Calculated properties

With linear response in PBEsol, we obtain for CdPo in Fm-3m an electron-phonon mass enhancement parameter λ of 1.14.
Calculations on RhTi$_{2}$H$_{2}$ in #139 with GGA-PBE yield a calculated density of 6.66 g/cm3, an energy relative to competing phases of 91 meV/atom, an atomisation energy per atom of 4.67 eV/atom and a density of states at the Fermi energy of 0.57 per eV per atom.
Calculations on NaAu (sodium auride) in #194 with GGA-PBEsol yield a formation energy from the elements of -0.28 eV/atom.
With a learned potential, which relaxed it where DFT didn't, we obtain for Ga$_{2}$Cu$_{3}$Lu in #65 a MLIP-optimized volume of 15.18 Å³ per atom, a formation energy after relaxation with a machine-learned potential only of -0.372 eV/atom and a ΔE$_{hull}$ from MLFF-only structural relaxation of 0.0 meV/atom.
Calculations on UV$_{2}$O$_{8}$ (uranyl metavanadate) in #50 with PET-OMat, harmonic, on a structure that the potential relaxed and DFT didn't yield a MLIP-predicted lowest ω$_{opt}$(Γ) (< 0 if imaginary) of 33 cm^-1, an ω$_{max}$(Γ) (MLIP, no LO-TO splitting) of 923 cm^-1, a MLIP-predicted frequency of the softest cell-doubling mode (negative for an unstable mode) of -35 cm^-1, a wavenumber of the largest imaginary mode from a machine-learned force field (written as negative, 0 if absent) of -35 cm^-1 and a MLIP maximum phonon frequency of 1010 cm^-1.
Calculations on Ca3In2N4 in C2/m with DD-RSH-CAM with spin-orbit coupling yield a calculated DD-RSH-CAM minimum direct gap minus fundamental gap of 0.00 eV.
With PBEsol, Reuss's bound at 300 K, we obtain for Ga$_{2}$Pd$_{2}$La in #129 a B$_{R}$ (300 K, PBEsol) of 105 GPa.
With r2SCAN meta-GGA, we obtain for AlGaPt in #216 a net magnetization of 0.00 μB/atom.
Calculations on Cr$_{2}$GeSe$_{4}$ in #12 with r2SCAN+rVV10 yield an effective mass of electrons of 0.55 m_e.
With phonons alone in PBEsol, at 300 K, we obtain for HgSrSi in #194 an electronic mean free path ℓ at T = 300 K of 7.4 nm.
Calculations on Th3Cd2C in P4132 with r2SCAN meta-GGA yield a cell volume per atom of 24.4 Å³ per atom.
Calculations on CuY$_{2}$O$_{2}$ in #139 (wavelength: 555, thickness: 200) with GGA-PBEsol yield a lowest of the three principal plasma energies of 0.68 eV, a ratio of the second-largest to the largest principal plasma energy of 1, a width of the transparency window above the lowest plasmon of 0.00 eV, a R(555 nm) of 29 %, a Q$_{LSP}$ (−ε′/ε″) at 555 nm of 0.00 and a lightness L* of 59.
With PBEsol, fully quasi-harmonic, we obtain for TmCd3 in Cmcm a full-QHA α$_{V}$/3 at 300 K (PBEsol) of 19.6 ppm/°C.
With r2SCAN meta-GGA, we obtain for SnInLi$_{2}$ in #225 a cell volume per atom of 19.6 Å³ per atom.
Calculations on Pa14Ni8Cu42Al in P-6 with r2SCAN meta-GGA yield a net magnetization of 0.00 μB/atom.
With r2SCAN meta-GGA, we obtain for Ti$_{5}$Si$_{3}$C in #193 a formation energy from the elements of -0.87 eV/atom.
With r2SCAN meta-GGA, we obtain for NbPO$_{5}$ (niobium oxide phosphate) in #2 (ISPIN = 1) a calculated density of 3.34 g/cm3 and an atomisation energy per atom of 6.08 eV/atom.
Calculations on NaSrNi2N2 in P4/mmm with r2SCAN meta-GGA yield a net magnetization of 0.00 μB/atom.
Calculations on fergusonite lanthanum niobate with r2SCAN meta-GGA yield a calculated bandgap of 4.32 eV. In the lab, it shows an optical gap of 4.35 eV (from a fit that allows for excitons, at an unstated temperature, by diffuse reflectance, on a powder).
With r2SCAN meta-GGA, we obtain for RbAu(IO3)4 in C2 a calculated density of 5.42 g/cm3, an energy relative to competing phases of -8 meV/atom and an atomisation energy per atom of 2.86 eV/atom.
With HSE06 hybrid DFT, we obtain for zircon-type lutetium orthovanadate a calculated bandgap of 4.48 eV. As measured, LuVO4 (I41/amd) has a band gap of 3.8 eV (single crystal).
With r2SCAN meta-GGA, we obtain for antiperovskite TlTi$_{3}$C a formation energy from the elements of -0.53 eV/atom.
With HSE06 hybrid DFT, we obtain for Zn$_{4}$BAsO$_{4}$ in #82 a calculated lowest direct bandgap of 2.13 eV.
Calculations on SnEu$_{2}$Cl$_{6}$ in #139 with r2SCAN+rVV10 yield a calculated density of 4.32 g/cm3, an atomisation energy per atom of 4.05 eV/atom and a density of states at the Fermi energy of 0.21 per eV per atom.